compound  space group  system  theory  remark  result  expt.
BiSb₃SeTe₅  Cm, #8  neutral vacant antimony site (Va_Sb) (site 3 of 3), 30-atom cell  HSE06  doubtful  cell spin magnetic moment 0.493 μ_B; largest local spin magnetic moment μ_spin 0.050 μ_B  -
Zn₃Cd₂S₄Se  R3m, #160  -  PET-MAD-S 1.6 (machine-learned potential)  -  formation energy per atom -0.89 eV/atom  -
YLaN₂  P4/mmm, #123  -  B3LYP  -  calculated bandgap energy 1.07 eV  -
PdNiIn3  P3m1  -  PBEsol  -  formation energy per atom -0.34 eV/atom  -
ordered Cu₃Sn₀.₅Si₀.₅  Pmm2, #25  -  AM05  -  atomic volume 12.6 A^3/atom  -
α-quartz SiO2  P3221  -  rigid-ion Morse (force field)  -  atomic volume 12.7 A^3/atom  volume = 12.56 Å³/atom (diffraction)
Ni₂Co  P3̄m1, #164  -  LDA  -  magnetization M 0.99 μB/atom  -
ordered Si₁.₅Ge₁.₅N₄  Pm, #6  -  PBEsol  -  mean separation ⟨d⟩ between silicon and its 4 closest neighbors 1.750 angstrom; mean separation ⟨d⟩ between germanium and its 4 closest neighbors 1.829 angstrom  -